{"formula": "Ti2La3N3O4", "sg": "I-4m2", "xc": "LDA", "formation energy [eV atom⁻¹]": -2.9}
{"formula": "Mo3TaS8", "sg": "Pmm2", "xc": "r²SCAN+D3(BJ)", "formation energy [eV atom⁻¹]": -1.1}
{"formula": "ordered Cd0.25Zn0.75S", "sg": "P-43m", "xc": "LDA", "formation energy [eV atom⁻¹]": -0.8}
{"formula": "Ba2ZrSnS6", "sg": "P4/mmm", "xc": "PBE", "remark": "doubtful: it includes the strain energy of another functional's geometry", "formation energy [eV atom⁻¹]": -1.3}
{"formula": "Zr2MnSi4", "sg": "Cmcm", "xc": "PBE", "formation energy [eV atom⁻¹]": -0.6}
{"formula": "ZrGeSi2O8", "sg": "C2", "xc": "PBE", "remark": "doubtful: it includes the strain energy of another functional's geometry", "formation energy [eV atom⁻¹]": -2.5}
{"formula": "Al9NbW2", "sg": "P-1", "xc": "SCAN", "remark": "doubtful: it includes the strain energy of another functional's geometry", "formation energy [eV atom⁻¹]": -0.3}
{"formula": "SrZrCo4Ge4", "sg": "C2/m", "xc": "PBE", "remark": "doubtful: it includes the strain energy of another functional's geometry", "formation energy [eV atom⁻¹]": -0.4}
{"formula": "Mn2Pd", "sg": "P-3m1", "xc": "SevenNet-l3i5 (machine-learned potential)", "formation energy [eV atom⁻¹]": 0.1}
{"formula": "RuAlTi2O6", "sg": "R3", "xc": "rSCAN", "remark": "doubtful: it includes the strain energy of another functional's geometry", "formation energy [eV atom⁻¹]": -2.7}
{"formula": "AlMo", "sg": "Cmmm", "xc": "PET-OMAD-S (machine-learned potential)", "formation energy [eV atom⁻¹]": -0.1}
{"formula": "Si4GeC3", "sg": "P-43m", "xc": "PBEsol", "remark": "doubtful: it includes the strain energy of another functional's geometry", "formation energy [eV atom⁻¹]": 0.2}
{"formula": "ordered Mg0.25Zn0.75O", "sg": "Cm", "case": "Cm order with 46% unlike pairs", "xc": "PBE", "formation energy [eV atom⁻¹]": -1.7}
{"formula": "VNbTaN3", "sg": "P-6", "xc": "revTPSS", "remark": "doubtful: it includes the strain energy of another functional's geometry", "formation energy [eV atom⁻¹]": -1.1}
{"formula": "Hf3Si3As8", "sg": "Imm2", "xc": "PET-MAD-S 1.6 (machine-learned potential)", "formation energy [eV atom⁻¹]": -0.3}
{"formula": "CrTi2ZrC4", "sg": "C2/m", "xc": "PBEsol", "formation energy [eV atom⁻¹]": -0.6}
{"formula": "CdCaS2O8", "sg": "Amm2", "xc": "PBEsol", "formation energy [eV atom⁻¹]": -1.9}
{"formula": "IrSTe", "sg": "Cm", "xc": "PBE", "remark": "doubtful: it includes the strain energy of another functional's geometry", "formation energy [eV atom⁻¹]": -0.2}
{"formula": "SnZrS3Se", "sg": "P3m1", "xc": "LDA", "remark": "doubtful: it includes the strain energy of another functional's geometry", "formation energy [eV atom⁻¹]": -1.0}
{"formula": "Al4AsPS3", "sg": "P-6m2", "xc": "PET-OMAD-S (machine-learned potential)", "formation energy [eV atom⁻¹]": -0.5}
{"formula": "WHf3O8", "sg": "P-4m2", "xc": "SCAN", "remark": "doubtful: it includes the strain energy of another functional's geometry", "formation energy [eV atom⁻¹]": -3.3}
{"formula": "diplatinum silicide", "sg": "Pnma", "xc": "SevenNet-0 (machine-learned potential)", "formation energy [eV atom⁻¹]": -0.6, "experiment": "Pt2Si (I4/mmm): formation enthalpy = -190 kJ/mol (298.15 K, calorimetry)"}
{"formula": "VNbS4", "sg": "P21/c", "xc": "r²SCAN", "formation energy [eV atom⁻¹]": -1.0}
{"formula": "Be3ZnSe4", "sg": "P3m1", "xc": "WC", "formation energy [eV atom⁻¹]": -0.7}
{"formula": "barium carbide", "sg": "C2/c", "xc": "PBEsol", "formation energy [eV atom⁻¹]": 0.1, "experiment": "BaC2 (I4/mmm): formation enthalpy = -17.7 kcal/mol, or -0.256 eV/atom (298 K)"}
{"formula": "NbNi2Li3O6", "sg": "C2/m", "xc": "PBE+U", "formation energy [eV atom⁻¹]": -2.2}
{"formula": "Sn4C3Ge", "sg": "Amm2", "xc": "SCAN", "formation energy [eV atom⁻¹]": 0.8}
{"formula": "TiCo4SiO8", "sg": "P1", "xc": "PBE+U", "formation energy [eV atom⁻¹]": -2.2}
{"formula": "ordered Ta0.5Nb0.5C", "sg": "P-6m2", "xc": "PBEsol", "formation energy [eV atom⁻¹]": -0.4}
{"formula": "Ni3CoRb2F10", "sg": "P-1", "xc": "PBE+U", "formation energy [eV atom⁻¹]": -2.5}
{"formula": "ZrHfSn2O6", "sg": "P4/mmm", "xc": "WC", "remark": "doubtful: it includes the strain energy of another functional's geometry", "formation energy [eV atom⁻¹]": -2.4}
{"formula": "Co2RhIr", "sg": "R-3m", "xc": "MACE-MPA-0 (machine-learned potential)", "formation energy [eV atom⁻¹]": 0.1}